Simulation summary

With PBEsol0, we obtain for ZnAg2SnS4 (I222) a theoretical band gap of 2.70 eV. In the lab, C6H3Cl2NO2 (P21/m) at ambient pressure shows a volume of 13.26 Å³/atom (293 K, diffraction). Calculations on C6H3Cl2NO2 (No. 11) (external pressure of 6 GPa) with PET-OMat-S+D3(BJ) (machine-learned potential) yield a volume of 10.0 Å³/atom. Calculations on Ca3YNP2 (Immm) (on the lattice of Ca3LaNP2) with PBEsol yield a hole mass (harmonic mean over directions) of 0.229 m_e. Measurements on unstrained CoB (Pnma) find a volume of 7.86 Å³/atom (diffraction). With PET-MAD-S 1.6 (machine-learned potential), we obtain for CoB (No. 62) ((100) in-plane biaxial strain of +0.75%) a volume of 7.6 Å³/atom. With PBEsol+DMFT, we obtain for Fe9Al2Ga (No. 164) a theoretical band gap of 0.00 eV. With PBEsol, we obtain for AgZnTe2 (No. 43) a lattice constant a of 8.750 Å, a lattice constant b of 8.763 Å, a lattice constant c of 12.03 Å, a density of 6.172 g/cm³ and a mean distance to the nearest neighbour of 2.634 Å. Calculations on CsKMg2BiSb (No. 39) with GW (G0W0@r2SCAN) yield a theoretical band gap of 1.35 eV. Calculations on C4H6N4O3Se2 (No. 2) with r2SCAN+D3(BJ) yield a volume of 11.1 Å³/atom. Calculations on Co2Ni9As (P4/mmm) with PET-OMat-S (machine-learned potential) yield a bulk modulus of 187 GPa. In the lab, CO2 (Pa-3) at ambient pressure shows a volume of 14.82 Å³/atom (150 K, diffraction). With PET-OMat-S+D3(BJ) (machine-learned potential), we obtain for CO2 (No. 136) (external pressure of 2 GPa) a volume of 13.0 Å³/atom. With PBEsol, we obtain for CaCuZnGe2 (No. 119) an elastic constant C33 of 162.5 GPa, an elastic constant C44 of 45.20 GPa, a Poisson's ratio (Hill average) of 0.254, a longitudinal speed of sound in a polycrystal of 4.869 km/s, a transverse speed of sound in a polycrystal of 2.795 km/s and an elastic Debye temperature of 355.2 K. With SG4, we obtain for Ca3Au2Zn2Sb4 (No. 164) a density of states within about 0.4 eV of the Fermi level of 0.137 states/eV per atom. Experiment gives Ni (Fm-3m) a bulk modulus of 180 GPa (fcc, approximate value). Calculations on face-centered cubic Ni with r2SCAN+rVV10 yield a bulk modulus of 224 GPa. Calculations on Pt5AuP (P4/mmm) with PET-OMat-S (machine-learned potential) yield a bulk modulus of 205 GPa. With r2SCAN, we obtain for Mg3ZnAl2P2N8 (P1) (remark: doubtful) a hole mass (harmonic mean over directions) of 1.365 m_e. Calculations on Sn3SiS4Se4 (No. 10) ((100) in-plane biaxial strain of +1.5%) with PET-OMAD-S+D3(BJ) (machine-learned potential) (remark: doubtful: it relaxed to a cell whose proportions differ from the given one's by over 8%) yield an energy relative to the unstrained cell of 3.971 meV/atom and a mean in-plane stress, positive in tension of 1.948 GPa.